## Hf2ZrCN2 (space group Imm2)
GGA-PBE results
cell parameter a: 3.250 angstrom
lattice constant b: 4.586 angstrom
unit-cell parameter c: 9.769 angstrom

## ScInN2 (space group P4/mmm)
GGA-PBE results
cell parameter a: 3.252 angstrom
unit-cell parameter c: 4.655 angstrom
crystal density: 6.334 g/cm^3
mean nearest-neighbour (NN) spacing: 2.299 angstrom
In–neighbour distance averaged over the 6 closest atoms: 2.309 angstrom

## HfTiN2 (space group Pmmn)
GGA-PBEsol results
cell parameter a: 3.095 angstrom
lattice constant b: 4.375 angstrom
unit-cell parameter c: 6.163 angstrom

## TaMoC2 (space group P-6m2), N(C) center, 1 of 24 replaced
r²SCAN results
cell parameter a: 2.970 angstrom
unit-cell parameter c: 5.689 angstrom
mean dopant–neighbour distance over the 6 closest atoms: 2.229 angstrom
ΔV_atom/V_atom: -0.244 %

## Li2CdZnF6 (space group R3), Na substituting for Li (3-fold site), 1 in 8
GGA-PBEsol results
cell parameter a: 5.284 angstrom
unit-cell parameter c: 14.19 angstrom
mean dopant–neighbour distance over the 3 closest atoms: 2.145 angstrom
ΔV_atom/V_atom: 2.938 %

## Ga2Al2N3P (space group Cm)
GGA-PBE results
cell parameter a: 12.34 angstrom
lattice constant b: 3.356 angstrom
unit-cell parameter c: 5.800 angstrom

## Pt2SSe2Te (space group Pm), Sb(Te) center, 1 of 4 replaced
PBE+D3(BJ) results
cell parameter a: 4.909 angstrom
lattice constant b: 3.790 angstrom
unit-cell parameter c: 6.560 angstrom
mean dopant–neighbour distance over the 3 closest atoms: 2.666 angstrom
ΔV_atom/V_atom: -0.410 %

## CsAgO (space group I4/mmm)
GGA-PBE results
cell parameter a: 10.42 angstrom
unit-cell parameter c: 6.298 angstrom
measured: a = 10.243, c = 6.168 Å (diffraction)

## YSc2Al2N5 (space group R3m)
r²SCAN results
cell parameter a: 3.126 angstrom
unit-cell parameter c: 38.26 angstrom

## Ti2CN (space group R-3m), P(C) center, 1 of 7 replaced
GGA-PBEsol results
cell parameter a: 3.040 angstrom
unit-cell parameter c: 14.91 angstrom
mean dopant–neighbour distance over the 6 closest atoms: 2.304 angstrom
ΔV_atom/V_atom: 3.742 %

## InGaSe2 (space group P-3m1)
PBE+D3(BJ) results
cell parameter a: 3.893 angstrom
unit-cell parameter c: 16.41 angstrom
crystal density: 5.279 g/cm^3
mean nearest-neighbour (NN) spacing: 2.572 angstrom
average spacing between adjacent layers: 8.206 angstrom

## Ta3GeSi5 (space group C2)
GGA-PBE results
cell parameter a: 4.837 angstrom
lattice constant b: 8.392 angstrom
unit-cell parameter c: 6.629 angstrom

## K2NiO2 (space group I4/mmm)
GGA-PBE results
cell parameter a: 4.017 angstrom
unit-cell parameter c: 12.80 angstrom
crystal density: 2.714 g/cm^3
mean nearest-neighbour (NN) spacing: 2.119 angstrom
K–neighbour distance averaged over the 5 closest atoms: 2.831 angstrom
measured: a = 3.953, c = 12.838 Å (diffraction)

## Ti2PdZn (space group P4/mmm), Co substituting for Pd, under -1% of biaxial strain in the (001) plane, 1 in 8
GGA-PBEsol results
cell parameter a: 3.157 angstrom
unit-cell parameter c: 5.996 angstrom
mean dopant–neighbour distance over the 14 closest atoms: 2.846 angstrom
ΔV_atom/V_atom: -0.697 %

## In3AlP2As2 (space group R3m)
GGA-PBE results
cell parameter a: 4.212 angstrom
unit-cell parameter c: 41.26 angstrom

## MoSSe (space group Cm)
PBE+D3(BJ) results
cell parameter a: 25.46 angstrom
lattice constant b: 3.210 angstrom
unit-cell parameter c: 5.556 angstrom
∠(a, c) of the conventional cell: 102.5 degrees

## TiSnS2Te2 (space group P3m1), Bi substituting for Sn, 1 in 4
r2SCAN+D3(BJ) results
cell parameter a: 3.750 angstrom
unit-cell parameter c: 12.80 angstrom
mean dopant–neighbour distance over the 3 closest atoms: 2.728 angstrom
ΔV_atom/V_atom: 1.179 %

## Ta5NbN6 (space group Pm), vanadium substitutional on Ta (site 1 of 5), 1 of 10 replaced
r²SCAN results
cell parameter a: 5.184 angstrom
lattice constant b: 2.901 angstrom
unit-cell parameter c: 8.977 angstrom
mean dopant–neighbour distance over the 3 closest atoms: 1.958 angstrom
ΔV_atom/V_atom: -1.178 %

## Si3Ge (space group P-4m2)
r²SCAN results
cell parameter a: 3.884 angstrom
unit-cell parameter c: 5.486 angstrom

## ZrTi3O8 (space group C222)
GGA-PBEsol results
cell parameter a: 5.404 angstrom
lattice constant b: 9.880 angstrom
unit-cell parameter c: 5.413 angstrom

## SnGeSTe (space group R3m)
r²SCAN results
cell parameter a: 4.132 angstrom
unit-cell parameter c: 21.82 angstrom

## manganese aluminum boride MAB phase
GGA-PBEsol results
cell parameter a: 2.870 angstrom
lattice constant b: 10.99 angstrom
unit-cell parameter c: 2.798 angstrom
measured: a = 2.92, b = 11.08, c = 2.89 Å (diffraction, on the paper's own axes)

## Ga13C2 (space group R-3m)
GGA-PBEsol results
cell parameter a: 7.603 angstrom
unit-cell parameter c: 17.85 angstrom
crystal density: 5.185 g/cm^3
mean nearest-neighbour (NN) spacing: 2.149 angstrom
minimum distance between any two atoms: 1.931 angstrom

## KB3H3 (space group Fm-3m), Cs substituting for K, 1 in 8
GGA-PBEsol results
cell parameter a: 8.815 angstrom
mean dopant–neighbour distance over the 24 closest atoms: 3.279 angstrom
ΔV_atom/V_atom: 3.909 %

## HgZn2S2Se (space group P3m1), Ga(Hg) center (next to 1 S and 3 Se), 1 of 6 replaced
GGA-PBE results
cell parameter a: 3.992 angstrom
unit-cell parameter c: 20.24 angstrom
mean dopant–neighbour distance over the 4 closest atoms: 2.475 angstrom
ΔV_atom/V_atom: -0.537 %

## Ga2AsCl (space group Pmn2_1)
GGA-PBEsol results
cell parameter a: 3.965 angstrom
lattice constant b: 8.435 angstrom
unit-cell parameter c: 5.018 angstrom
crystal density: 4.944 g/cm^3
mean nearest-neighbour (NN) spacing: 2.422 angstrom
minimum distance between any two atoms: 2.379 angstrom

## Ga3AlN4 (space group Cmmm), C(N) center (next to 1 Al and 5 Ga), doped with 25% carbon
GGA-PBE results
cell parameter a: 6.068 angstrom
lattice constant b: 8.605 angstrom
unit-cell parameter c: 2.977 angstrom
mean dopant–neighbour distance over the 6 closest atoms: 2.138 angstrom
ΔV_atom/V_atom: 3.036 %

## Pt3PdSi4 (space group Pm)
GGA-PBE results
cell parameter a: 5.647 angstrom
lattice constant b: 3.593 angstrom
unit-cell parameter c: 6.031 angstrom

## GeSnO4 (space group Cmmm), Bi(Ge) center, 1 of 4 replaced
r²SCAN results
cell parameter a: 6.615 angstrom
lattice constant b: 6.630 angstrom
unit-cell parameter c: 3.119 angstrom
mean dopant–neighbour distance over the 6 closest atoms: 2.168 angstrom
ΔV_atom/V_atom: 6.837 %

## PtInGa (space group F-43m), Sn(Ga) center, 1 of 8 replaced
GGA-PBE results
cell parameter a: 6.300 angstrom
mean dopant–neighbour distance over the 4 closest atoms: 2.761 angstrom
ΔV_atom/V_atom: 1.498 %

## Al2PAs (space group Cm), Cd(Al) center (site 5 of 6), doped with 16.7% cadmium
r²SCAN results
cell parameter a: 17.62 angstrom
lattice constant b: 3.903 angstrom
unit-cell parameter c: 8.039 angstrom
mean dopant–neighbour distance over the 4 closest atoms: 2.597 angstrom
ΔV_atom/V_atom: 3.246 %

## NbWSi4 (space group Cmmm)
r²SCAN results
cell parameter a: 4.586 angstrom
lattice constant b: 7.980 angstrom
unit-cell parameter c: 4.584 angstrom
crystal density: 7.704 g/cm^3
mean nearest-neighbour (NN) spacing: 2.648 angstrom
minimum distance between any two atoms: 2.648 angstrom